Simulation summary

GGA-PBEsol predicts that CdZnSSe (space group Pmm2) (+2.4% biaxial strain in the (001) plane, other dimensions held) has a calculated smallest direct gap of 0.789 eV. In experiments on Cd0.5Zn0.5S0.5Se0.5 (wurtzite, P63mc), the band gap is 2.43 eV (film, 300 K, optical transmission).
HISS predicts that orthorhombic PdRb2F3Cl (space group Amm2) (constrained to the K2PdF3Cl lattice) has a calculated smallest direct gap of 4.599 eV.
GW (G₀W₀@HSE06) predicts that cubic Sn3P4 (space group P-43m) has a calculated smallest direct gap of 1.692 eV.
CAM-B3LYP gives rhombohedral Al2AsSb (space group R3m) (-0.5% uniaxial strain parallel to [11-20]) a calculated smallest direct gap of 3.792 eV.
HSEsol predicts that monoclinic MgCa2S3 (space group Cc) (constrained to the Ca2MgSe3 lattice) has a calculated smallest direct gap of 3.882 eV.
WC gives orthorhombic CdCu2SiSe2Te2 (space group Fmm2) (constrained to the Cu2ZnSiSe2Te2 lattice) a calculated smallest direct gap of 0.293 eV.
mBJ gives Hf2TiGeO8 (space group Cmm2) a calculated smallest direct gap of 3.415 eV.
r2SCAN+D3(BJ) gives monoclinic Pb2MgI6 (space group C2/m) (-1.5% uniaxial strain parallel to [010]) a calculated smallest direct gap of 3.058 eV.